Benchmark for C8H18I4Si2 (P-1)

Volume: calculated: r2SCAN+rVV10 13.54 Å³/atom | expt.: 13.87 Å³/atom (293 K, diffraction)